{"formula": "orthorhombic palladium monogermanide", "measured": "volume = 15.75 Å³/atom (diffraction)", "xc": "LDA", "average volume per atom [Å³ per atom]": 15.4}
{"formula": "tetragonal YNaTe₄O₁₀", "sg": "P4₂/nbc", "measured": "volume = 16.82 Å³/atom (298 K, diffraction)", "xc": "r2SCAN+D4", "average volume per atom [Å³ per atom]": 16.7}
{"formula": "orthorhombic AgVO₈I₂", "sg": "Pccn", "xc": "HSE06", "average volume per atom [Å³ per atom]": 14.7}
{"formula": "spinel cadmium ferrite", "sg": "Fd-3m", "xc": "r2SCAN", "average volume per atom [Å³ per atom]": 11.8}
{"formula": "monoclinic Ta₂Ba₃Se₉", "sg": "P2₁/c", "measured": "volume = 28.37 Å³/atom (273 K, diffraction)", "xc": "vdW-DF-cx", "average volume per atom [Å³ per atom]": 27.6}
{"formula": "calomel (mercury(I) chloride)", "measured": "volume = 27.35 Å³/atom (diffraction)", "xc": "PBEsol", "average volume per atom [Å³ per atom]": 27.0}
{"formula": "hexagonal Laves phase Os₂La", "measured": "Os2La (Fd-3m): volume = 19.29 Å³/atom (diffraction)", "xc": "vdW-DF3-opt2", "average volume per atom [Å³ per atom]": 19.0}
{"formula": "B2 IrAl", "sg": "Pm-3m", "xc": "r2SCAN", "average volume per atom [Å³ per atom]": 13.4}
{"formula": "bytízite (Cu₃SbSe₃)", "measured": "volume = 20.70 Å³/atom (diffraction)", "xc": "vdW-DF-cx", "average volume per atom [Å³ per atom]": 20.1}
{"formula": "higher manganese silicide Mn₁₅Si₂₆", "measured": "volume = 12.18 Å³/atom (diffraction)", "xc": "HSEsol", "average volume per atom [Å³ per atom]": 11.9}
{"formula": "C54 titanium disilicide", "measured": "volume = 14.14 Å³/atom (diffraction)", "xc": "optB86b-vdW", "average volume per atom [Å³ per atom]": 14.1}
{"formula": "orthorhombic magnesium indium sulfide", "sg": "Imma", "measured": "MgIn2S4 (Fd-3m): volume = 21.80 Å³/atom (diffraction)", "xc": "PBE", "average volume per atom [Å³ per atom]": 22.8}
{"formula": "hexagonal perovskite Nb₄Ba₅O₁₅", "measured": "volume = 14.28 Å³/atom (298 K, diffraction)", "xc": "PBE0", "average volume per atom [Å³ per atom]": 14.3}
{"formula": "orthorhombic lanthanum indate", "sg": "Pnma", "measured": "volume = 13.97 Å³/atom (295 K, diffraction)", "xc": "PBE", "average volume per atom [Å³ per atom]": 14.4}
{"formula": "orthorhombic AgCs₂F₄", "sg": "Cmce", "measured": "AgCs2F4 (I4/mmm): volume = 21.27 Å³/atom (diffraction)", "xc": "BLYP", "average volume per atom [Å³ per atom]": 23.8}
{"formula": "alpha-tin(II) sulfide", "measured": "volume = 24.31 Å³/atom (diffraction)", "xc": "HSE06", "average volume per atom [Å³ per atom]": 25.3}